1. monoclinic ScAlO<sub>3</sub> [Cm]: PBEsol calculated E<sub>g</sub> 3.93 eV
2. monoclinic HfTa<sub>2</sub>W<sub>4</sub>N<sub>7</sub> [C2/m]: PBE calculated E<sub>g</sub> 0.00 eV
3. cinnabar HgTe: PBE0@PBE calculated E<sub>g</sub> 1.71 eV [lab value: HgTe (F-43m): band gap = 0 eV (a semimetal, at an unstated temperature)]
4. 3R-WS2 [R3m], -2.25% biaxial strain in the (0001) plane: LDA calculated E<sub>g</sub> 0.88 eV [lab value: unstrained WS2 (3R, R3m): optical gap = 2.07 eV]